With DFT-PBEsol, we obtain for MnNi₂V (I4/mmm, tetragonal) (remark: doubtful) a bulk modulus K of 213 GPa.
Calculations on Al4B3Sb7 (Imm2) with DFT-PBEsol yield a lowest ω_opt(Γ) (< 0 if imaginary) of 40.18 cm-1.
With hybrid DFT (HSE06), we obtain for Mg₃Se₃TeZn (Pmm2, orthorhombic) a calculated E_g of 2.58 eV.
With DFT-PBEsol, we obtain for C₆La₃Ni₂ (I4/mmm, tetragonal) a lowest ω_opt(Γ) (< 0 if imaginary) of -487.2 cm-1.
Calculations on F₆ScTl (R3̄, rhombohedral) with DFT-PBEsol yield an E_form of -2.86 eV per atom.
When Cl2Po (Pmmm) is measured, the volume is 23.77 Å³/atom (diffraction). With MS1, we obtain for Cl₂Po (P4/mmm, tetragonal) (input structure in space group P4/mmm) an atomic volume of 28.0 Å³ per atom.
With DFT (r2SCAN), we obtain for Rb₂SbScTe₄ (P2/m, monoclinic) an atomic volume of 36.1 Å³ per atom.
With r²SCAN+D3(BJ), we obtain for Ag₆AsPS₆ (R3, rhombohedral) (at p = 1.5 GPa) a calculated minimum direct band gap of 1.771 eV.